| Formula | Symmetry | System | experimental value | Functional | Result |
|---|---|---|---|---|---|
| trigonal Br4 I2 Sn3 | P-3m1 | -2% biaxial strain parallel to (0001) | - | r2SCAN | mean electron effective mass 0.51 m_e |
| tetragonal In3 Ru1 | P42/mnm | +1% [100] uniaxial strain, lateral dimensions fixed | - | PBEsol | calculated smallest direct gap 0.601 eV |
| tetragonal Rh1 Ti1 | P4/mmm | +1% biaxial strain parallel to (001) | unstrained Rh1 Ti1 (phase not stated): band gap = 0 eV (a metal, no gap) | HSE06 | calculated band gap 0.00 eV |
| Bi2Sb2Se3Te3 | R3m | R3m order with 0% unlike pairs | - | r2SCAN+D3(BJ) | volume 30.8 Å³/atom |
| AgAu5In4Sb4 | P-1 | +1.5% biaxial strain in the (100) plane | - | r2SCAN | volume 24.5 Å³/atom |
| Nb2SnO6 | C2/c | - | volume = 12.87 Å³/atom (diffraction) | r2SCAN | volume 13.0 Å³/atom |
| rhombohedral C3 Ge1 Si1 | R3m | - | - | rev-vdW-DF2 | formation energy 0.60 eV/atom |
| rhombohedral In1 Sb3 Te4 Y8 | R-3m | - | - | PBEsol | density of states within about 0.4 eV of the Fermi level 0.361 states/eV per atom |
| B20 MnSi | P213 | +1.5% [001] uniaxial strain | unstrained MnSi (cubic B20, P213): ordered moment = 0.4 μB (for Mn, helimagnetic ordered state) | LDA | density of states within about 0.2 eV of the Fermi level 0.890 states/eV per atom; spin polarisation near the Fermi level -16.52 %; largest spin moment on one atom 0.784 μB |
| D019 MoCo3 | P63/mmc | -2% uniaxial strain along [1-100] | - | PBEsol | net magnetic moment 0.19 μB/atom |
| monoclinic Cu1 S2 Se1 Si1 | C2/m | - | - | rev-vdW-DF2 | density of states within about 0.2 eV of the Fermi level 0.588 states/eV per atom |
| MgLa2HfO6 | R-3 | - | - | r2SCAN | lattice constant a 5.718 Å; lattice constant c 13.75 Å; density 7.377 g/cm³; mean distance to the nearest neighbour 2.125 Å |
| hexagonal Al1 Co1 Mg2 | P63/mmc | - | - | OFR2 | density of states within about 0.2 eV of the Fermi level 0.764 states/eV per atom |
| monoclinic Ag1 Cu2 Pt1 | P2/c | -1% biaxial strain parallel to (001) | - | r2SCAN | longest distance from Pt to its first shell of neighbours 2.790 Å; strain normal to the (001) plane 0.844 % |
| merenskyite (PdTe2) | - | -3% biaxial strain parallel to (10-10) | - | HSE06 | density of states within about 0.2 eV of the Fermi level 0.364 states/eV per atom; mean Fermi velocity 7.090 10⁵ m/s; mean in-plane stress, positive in tension -3.140 GPa |
| ilmenite CdSnO3 | R-3 | +1.2% uniaxial strain along [1-100] | unstrained CdSnO3 (ilmenite, R-3): band gap = 3.07 eV | evGW@r2SCAN | calculated smallest direct gap 3.073 eV |